crystal	symmetry	system	functional	result	experiment
hexagonal Co6NbTa	P-6m2, hexagonal	+3.6% uniaxial strain along [1-100]	SevenNet-0 (machine-learned potential)	atomic volume 12.1 A^3/atom	-
tetragonal Sn	P4/nmm, tetragonal	-1% uniaxial strain along [001]	LDA	atomic volume 26.9 A^3/atom	unstrained Sn (I41/amd): volume 27.05 Å³/atom (diffraction)
tetragonal Mg4BaSi3	P4/mmm, tetragonal	-	PBE	length of lattice vector a 4.626 Å; unit cell dimension c 8.605 Å; density 2.875 g cm⁻³; average nearest-neighbour interatomic distance 2.778 Å	a = 4.612, c = 8.615 Å (293 K, diffraction)
trigonal Re2CaBaH18	P-3m1, trigonal	+2.4% uniaxial strain along [0001]	PBE	harmonic average of the effective mass of holes over crystal directions 0.679 m₀; strain energy Es 0.779 meV atom⁻¹; stress along the uniaxial loading direction (positive for tension) 1.596 GPa	-
orthorhombic GaIn2AlAs2Sb2	Pmm2, orthorhombic	-	PET-MAD-S 1.6 (machine-learned potential)	atomic volume 28.6 A^3/atom	-
AlIn2GaO6	R3	on the lattice of ScIn2GaO6	vdW-DF2	computed band-gap energy 1.42 eV	-
trigonal AgLi2HF2	P-3m1, trigonal	+1.5% biaxial strain in the (0001) plane	PBEsol	strain energy Es 1.043 meV atom⁻¹; average in-plane stress (tensile positive) 1.649 GPa	-
rhombohedral CSi7	R3, rhombohedral	-1% uniaxial strain along [11-20]	MEAM (force field)	strain energy Es -18.73 meV atom⁻¹; stress along the uniaxial loading direction (positive for tension) -1.178 GPa	-
TiCoCu2	P4mm	+0.5% biaxial strain in the (001) plane	LDA	DOS at EF 0.468 states/eV per atom; mean carrier speed at the Fermi energy 3.447 10⁵ m/s	-
1T-SnSSe	-	-	PBEsol+D3	electron effective mass m* 0.28 m₀	-
SnGe7	Cm	+2% biaxial strain in the (001) plane, other dimensions held	CHGNet 0.3.0 (machine-learned potential)	strain energy Es 5.472 meV atom⁻¹; average in-plane stress (tensile positive) 1.683 GPa	-
trigonal NbSiC2	P3m1, trigonal	+1.5% uniaxial strain along [1-100]	PBEsol	atomic volume 12.2 A^3/atom	-